* BaBi$_2$Al$_2$O$_7$ in #155, (0001) plane strained biaxially by -1.5%: DD-PBE0 calculated E$_g$^dir 5.867 eV
* ordered YSc$_{0.5}$In$_{0.5}$N$_2$ in #139: PBEsol (remark: without LO-TO splitting) highest-frequency Γ mode without LO–TO splitting 522 cm-1
* PdGa$_2$ in #225: MACE-MPA-0 (machine-learned potential) bulk elastic modulus 76 GPa
* SrIrO$_3$ in #74: r2SCAN near-Fermi-level density of states (DOS, window half-width ≈ 0.2 eV) 0.733 states/eV per atom
* Sc$_4$GeO$_8$ in #12: PBEsol average high-frequency dielectric constant 4.442, direction-averaged n(0) 2.108
* Sn2Si2Ge in R3m: r2SCAN calculated energy gap 0.00 eV
* Ni2C in P-62m: PBEsol formation energy 0.30 eV atom⁻¹
* Sn$_3$S$_2$Se$_4$ in #164, biaxially strained by +4.5% in the (0001) plane, cell otherwise fixed: rVV10 total energy per atom referenced to zero strain 37.12 meV/atom, avg. in-plane stress (+ = tension) 4.571 GPa
* LaRhAs in #109: SOGGA atomic volume 21.1 Å³/atom; vs lab value: volume = 21.84 Å³/atom (diffraction)
* ordered In$_{0.6}$Al$_{0.4}$As$_{0.8}$Sb$_{0.2}$ in #44: PBEsol bulk elastic modulus 58 GPa
* α-Ga2O3 in R-3c, +3% biaxial strain in the (10-10) plane: r2SCAN (remark: without LO-TO splitting) highest-frequency Γ mode without LO–TO splitting 670 cm-1; vs lab value: Ga2O3 (corundum, R-3c): highest zone-centre phonon = 686.7 cm⁻¹ (film, Raman scattering)
* ordered In$_{0.5}$GaAl$_{0.5}$NP in #6: r²SCAN+SOC formation energy -0.37 eV atom⁻¹
* SrFeCoSi$_2$ in #119, (001) plane strained biaxially by +2.25%: HSE06 calculated energy gap 0.00 eV
* Ti$_2$C in #60: GFN1-xTB (tight binding) energy relative to the Fd$\bar{3}$m phase -1.21 meV/atom
* Cu$_2$MnSiSe$_4$ in #121, (001) plane strained biaxially by -0.8%: r2SCAN wavenumber of the lowest-lying optical phonon at the Brillouin zone centre (negative if imaginary) 56.20 cm-1
* AuBiOSe in #129: TASK m$_e$* 0.25 m_e
* Hf3Ti2In in Cmmm: AM05 near-Fermi-level density of states (DOS, window half-width ≈ 0.2 eV) 1.240 states/eV per atom
* Pt$_3$Ni$_2$Cd in #123: PBEsol+DMFT largest persistent d-electron local moment in the paramagnet 0.386 μ_B, largest instantaneous d-shell moment m$_{inst}$ 1.064 μ_B, mass enhancement m*/m 1.704
* Cu3Au-type ZrPt$_3$: optB88-vdW (remark: without LO-TO splitting) highest-frequency Γ mode without LO–TO splitting 166 cm-1
* K4H3F in I4/mmm, at 1.5 GPa: r²SCAN+D3(BJ) wavenumber of the lowest-lying optical phonon at the Brillouin zone centre (negative if imaginary) 84.18 cm-1, average high-frequency dielectric constant 2.462, direction-averaged n(0) 1.569, double refraction (n$_e$ − n$_o$) -0.003
* Ba2MgSeO6 in Fm-3m: LDA C$_{44}$ 113.4 GPa, Voigt-Reuss-Hill Poisson ratio ν$_{VRH}$ 0.243, longitudinal acoustic velocity (polycrystalline average) 6.315 km s⁻¹, transverse acoustic velocity v$_T$ in polycrystalline form 3.681 km s⁻¹, elastic-constant Debye temperature T$_D$ 528.1 K
* ordered Mg$_{0.25}$Zn$_{0.25}$Cd$_{0.25}$Hg$_{0.25}$Se in #82: PBEsol (remark: doubtful) average high-frequency dielectric constant 7.905, direction-averaged n(0) 2.812
* Ba2TaSnO6 in P4/mmm, +0.75% uniaxial strain along [110]: r2SCAN wavenumber of the lowest-lying optical phonon at the Brillouin zone centre (negative if imaginary) 53.34 cm-1
* Ba$_2$SrLa$_4$O$_9$ in #146: MACE-MPA-0 (machine-learned potential) C$_{44}$ 18.88 GPa, maximum zone-centre vibrational frequency of the computational cell 579.7 cm-1, ΔE$_{mix}$ vs. R3 Ba$_3$La$_4$O$_9$ and R3 Sr$_3$La$_4$O$_9$ -1.140 meV/atom, Voigt-Reuss-Hill Poisson ratio ν$_{VRH}$ 0.349, longitudinal acoustic velocity (polycrystalline average) 4.704 km s⁻¹, transverse acoustic velocity v$_T$ in polycrystalline form 2.264 km s⁻¹
* SnGe3S2Se2 in R3m, at 3 GPa: HSE12s atomic volume 21.6 Å³/atom
* Ga2AlN3 in C2221: PET-OMat-S (machine-learned potential) formation energy -0.83 eV atom⁻¹
* PtCdF$_6$ in #148: r2SCAN calculated E$_g$^dir 2.825 eV
* Ba2HFI2 in P-4m2, tetragonal: vdW-DF2 atomic volume 31.3 Å³/atom
* AgAlSeS in Cc: r2SCAN calculated energy gap 2.12 eV
* Li$_2$YBiTe$_4$ in #10: r2SCAN (remark: without LO-TO splitting) highest-frequency Γ mode without LO–TO splitting 206 cm-1
* RhPdNi$_2$Ge$_2$ in #99: MACE-MPA-0 (machine-learned potential) bulk elastic modulus 165 GPa
* PtTe in #166, (0001) plane strained biaxially by +1.6%: HISS near-Fermi-level density of states (DOS, window half-width ≈ 0.2 eV) 0.370 states/eV per atom, average electron speed at the Fermi level 9.631 10⁵ m/s